Re substituting for Ga in hexagonal InGaO3 (space group P63/mmc) (12.5% Re) was studied in HSE06, where its calculated widest gap near the Fermi level equals 1.873 eV and its calculated gap between filled and empty levels equals 0.252 eV. Experimentally, undoped InGaO3 (β-Ga2O3 type, C2/m) has a band gap of 3.3 eV (approximate).
Within PBEsol, Hg2CdS3 (space group Cc, no. 9) is found to have a formation energy of -0.36 eV/atom.
Within TM, Sn substituting for Sb in Nb2CSb (space group R-3m) (1 in 13) (remark: doubtful: it includes the strain energy of another functional's geometry) is found to have a substitution energy of -0.17 eV.
Within MACE-MPA-0 (machine-learned potential), the AuUCsSe3(110) surface (space group Cmcm, no. 63) (4.0 Å thick layer) is found to have a surface energy of 0.42 J/m2.
Neutral V_Nb in Ga6NbTi (space group P4/mmm, no. 123) (32-atom supercell, elemental reference states) was studied in TM (remark: doubtful: it includes the strain energy of another functional's geometry), where its formation energy equals 2.12 eV.
Al5As2Sb3 (space group Cm, no. 8) was studied in HSE06, where its calculated band gap equals 1.61 eV.
the ZrScS(100) surface (space group P4/nmm, no. 129) (9.0 Å thick layer) was studied in HSE06, where its work function equals 3.15 eV.
RuCaC (space group P4/nmm, no. 129) was studied in PET-MAD-S 1.6 (machine-learned potential), where its shear modulus (Hill average) equals 38.81 GPa, its Young's modulus (Hill average) equals 98.70 GPa, its elastic constant C11 equals 196.7 GPa, its elastic constant C12 equals 77.73 GPa, its elastic constant C13 equals 27.52 GPa and its elastic constant C33 equals 78.16 GPa.
Sn3O4 (space group Pbam, no. 55) was studied in HSE06, where its calculated widest gap near the Fermi level equals 1.684 eV and its calculated gap between filled and empty levels equals 1.684 eV. Experimentally, Sn3O4 (phase not stated) has an optical gap of 2.73 eV (microwave-hydrothermal flower-like microspheres).
Within PET-OMat-S (machine-learned potential), CoCu (space group R-3m) is found to have a lowest optical phonon at the zone centre (negative if imaginary) of 83.91 cm⁻¹.
Within PBEsol, ScLuC3N6 (space group R3, no. 146) is found to have a bulk modulus of 79 GPa.
Within HSE03, a (101) film of Cu4Ni2Y (film thickness ~8 Å, plane indexed on the ordered lattice, Au replacing the outermost Cu atoms) is found to have a density of states within about 0.2 eV of the Fermi level of 0.407 states/eV per atom.
As_S (site 4 of 4) in HgCd4S4Se (space group P1, no. 1) (1 in every 16 substituted) was studied in HSE06, where its calculated widest gap near the Fermi level equals 1.177 eV.
Within r2SCAN, the (100) surface of Cs2NiH4 (space group I4/mmm) (9.1 Å film) is found to have a surface energy of 0.21 J/m2.
Cu4Al3GaSe2Te6 (space group P1) was studied in MACE-MPA-0 (machine-learned potential), where its transverse speed of sound in a polycrystal equals 2.009 km/s and its elastic Debye temperature equals 223.4 K.
A sheet of ZrTaSn2Se8 (space group P2/m) (2 layers) was studied in r2SCAN (remark: doubtful: the cells may differ in a second way, such as a distortion that only some of them made, so their differences needn't come from the stated change), where its density of states within about 0.2 eV of the Fermi level equals 0.150 states/eV per atom.
LiNa3Po4Se4S4 (space group C222, no. 21) was studied in HSE06 (remark: doubtful: it includes the strain energy of another functional's geometry), where its energy of mixing from NaPoSeS and LiPoSeS in the I-4m2 structure equals 2.831 meV/atom.
the Co(0001) surface (space group R-3m, no. 166) (22.6 Å thick layer) was studied in r2SCAN, where its mean distance to the nearest neighbour equals 2.313 Å, its distance between the film's outermost nuclei equals 21.52 Å and its shortest distance between two atoms equals 2.239 Å.
Within HSE06, the FeEuO3(100) surface (space group Pnma, no. 62) (5.3 Å thick layer) (remark: not the ground state; doubtful: the cells may be in different spin or electronic states, so their differences needn't come from the stated change) is found to have a calculated band gap of 0.74 eV. In experiments on FeEuO3 (Pnma), the band gap is 2.5 eV (film, spectroscopic ellipsometry).
VTiCl6 (space group C2/m, no. 12) was studied in r2SCAN+D3(BJ), where its largest spin moment on one atom equals 2.240 μB.
Neutral V_W in WZr3N6 (space group Cmc2_1, no. 36) (cell size N_atoms = 40) was studied in DD-RSH-CAM+SOC, where its calculated widest gap near the Fermi level equals 2.026 eV and its calculated gap between filled and empty levels equals 2.026 eV.
Within r2SCAN, Ga2Rh2Sr (space group P4/nmm, no. 129) is found to have a formation energy of -0.73 eV/atom.
Within HSE06, the TiWO4(001) surface (space group P2_1, no. 4) (5.1 Å thick layer) is found to have a calculated band gap of 1.33 eV.
Within HSE06, the Sn6Rh4Ba(001) surface (space group I-42m, no. 121) (14.4 Å thick layer) is found to have a work function of 4.25 eV.
Within SevenNet-l3i5 (machine-learned potential), NiSn6Bi (space group C2/m) is found to have a bulk modulus of 37 GPa.
Within r2SCAN+D4, Se_S in Mg4STe3 (space group Pmn2_1, no. 31) (1 in every 4 substituted) is found to have a substitution energy of 0.44 eV.
Within PET-MAD-S 1.6 (machine-learned potential), neutral H_i in ZrHf6N7 (space group C2/m, no. 12) (42-atom supercell, elemental reference states) is found to have a formation energy of 1.18 eV.
Al4NP3 (space group R3m) was studied in PBEsol, where its lowest optical phonon at the zone centre (negative if imaginary) equals 78.07 cm⁻¹.
Within HSE03, the In3CuCa3Si2(10-10) surface (space group P-62m, no. 189) (18.7 Å thick layer) (remark: doubtful) is found to have a work function of 3.12 eV.
N_O (site 2 of 2) in SnBaO3 (space group I4/mcm, no. 140) (1 in every 18 substituted) was studied in HLE16, where its calculated widest gap near the Fermi level equals 0.486 eV and its calculated gap between filled and empty levels equals 0.227 eV. In experiments on SnBaO3 (cubic), the band gap is 2.95 eV (single crystal, indirect, undoped, optical absorption).
Cu3Sr2O5 (space group Cmmm, no. 65) was studied in LDA, where its density of states within about 0.4 eV of the Fermi level equals 0.294 states/eV per atom.
Al6CuPt3 (space group P3m1, no. 156) was studied in r2SCAN, where its lattice constant a equals 4.205 Å and its lattice constant c equals 10.25 Å.